HSE06 predicts that HfTi7O16 (P1) (+1% uniaxial strain along [001]) has a calculated direct band gap of 3.948 eV.
DSH gives CH3N3O2Se (P-1) (at 2 GPa) a calculated direct band gap of 7.010 eV.
EV93 predicts that In3GaS4Te2 (Cm) (remark: doubtful: the gap is so narrow that the bands may be crossed or inverted) has a calculated direct band gap of 0.169 eV.
r2SCAN+D3(BJ) gives Kr (P6_3/mmc) (at 8 GPa) a calculated direct band gap of 8.700 eV. Experimentally, Kr (Fm-3m) at ambient pressure has a band gap of 11.6 eV (exciton series limit in absorption and reflection).
HSE06@PBE predicts that NaAuO2 (Cmcm) (+3% uniaxial strain along [010], other dimensions held) has a calculated direct band gap of 3.418 eV.
r2SCAN0 predicts that TiSeS4 (P2/m) (-1.2% biaxial strain in the (100) plane) has a calculated direct band gap of 1.727 eV and a median optical excitation energy of 3.894 eV.
HSE06 gives Ag2ZnSnS3Te (Cm) (+3% shear strain between [100] and [010]) a calculated direct band gap of 0.960 eV, an energy relative to the unstrained structure of 0.739 meV/atom and a σ_shear of 0.272 GPa.
PBEsol predicts that Cs2SeS2 (Cmc2_1) (-3% uniaxial strain along [001]) has a calculated direct band gap of 1.119 eV.
TPSS predicts that CdHgSSe (Ima2) (remark: doubtful: the gap is so narrow that the bands may be crossed or inverted) has a calculated direct band gap of 0.098 eV.
HSE06 gives CaNb2S6 (C2/m) a calculated direct band gap of 1.888 eV.
HSE06 predicts that MgBeZn4S6 (Cm) (+2% uniaxial strain along [100], other dimensions held) has a calculated direct band gap of 3.743 eV, a hole effective mass (harmonic mean over directions) of 0.611 mₑ, an energy relative to the unstrained structure of 2.621 meV/atom and a uniaxial tensile stress (negative in compression) of 2.375 GPa.
DSH predicts that C2H8N2 (P21/c) (at 4 GPa) has a calculated direct band gap of 8.239 eV.
HSE06 gives Ga3Al5As3Sb5 (R3m) a calculated direct band gap of 0.422 eV.
HSE06 predicts that Pb3Sn2CdTe6 (C2/m) has a calculated direct band gap of 0.933 eV.
HSE06 predicts that ScGaN2 (P3m1) (at 3 GPa) has a calculated direct band gap of 3.491 eV.
HSE06 gives Sn2ZrGe3Se12 (P1) a calculated direct band gap of 2.104 eV.
HSE06 gives Cu2CdGeSe2Te2 (Fmm2) a calculated direct band gap of 0.591 eV.
r²SCAN predicts that GaAlO3 (P2/m) has a calculated direct band gap of 2.982 eV. Experiment gives GaAlO3 (alloy, R-3c) a band gap of 6.45 eV (film, XPS energy-loss onset).
LDA gives PbHfS3 (R3c) a calculated direct band gap of 1.284 eV.
r²SCAN gives Cs2CaMgAg2S4 (C222) a calculated direct band gap of 2.972 eV.
GW (G0W0 from PBEsol) predicts that C4HN5 (P2_1/c) (+0.5% uniaxial strain along [100]) has a calculated direct band gap of 6.609 eV.
HSE06 gives Li2AgF3 (P-3m1) a calculated direct band gap of 4.292 eV and a hole effective mass (harmonic mean over directions) of 2.785 mₑ.
HSE06 predicts that CdHg3Zn4Se8 (P3m1) (-0.8% biaxial strain in the (10-10) plane) has a calculated direct band gap of 0.703 eV, an energy relative to the unstrained structure of 0.943 meV/atom and a mean in-plane stress σ∥ (positive = tensile) of -0.719 GPa.
r²SCAN predicts that AgZn2GaSe4 (I-42m) has a calculated direct band gap of 1.250 eV.
r²SCAN gives La2TiN2Se2 (I4/mmm) a calculated direct band gap of 0.575 eV.
r2SCAN0 gives Cu2NbVO6 (R3) (-3% uniaxial strain along [0001]) a calculated direct band gap of 2.387 eV.
PBE0 gives chalcopyrite ZnSnP2 (I-42d) (+3% biaxial strain in the (110) plane, other dimensions held) a calculated direct band gap of 1.835 eV. When unstrained ZnSnP2 (I-42d) is measured, the band gap is 1.45 eV (298 K).
DD-RSH-CAM predicts that thoreaulite (Ta2SnO6) (-4.5% biaxial strain in the (010) plane) has a calculated direct band gap of 3.259 eV.
DD-r2SCANH predicts that tellurite (TeO2) has a calculated direct band gap of 4.099 eV. Measurements on it find an optical gap of 3.7 eV (optical absorption).
PBEsol predicts that Al2GeSe (I-42d) (-1.6% biaxial strain in the (001) plane) has a calculated direct band gap of 1.314 eV.
TPSSh predicts that BaNb2O6 (Pmma) has a calculated direct band gap of 3.397 eV. Experimentally, BaNb2O6 (C2221) has a band gap of 3.84 eV (powder, diffuse reflectance).
HSE06 predicts that LuF3 (P6_3/mmc) has a calculated direct band gap of 10.08 eV.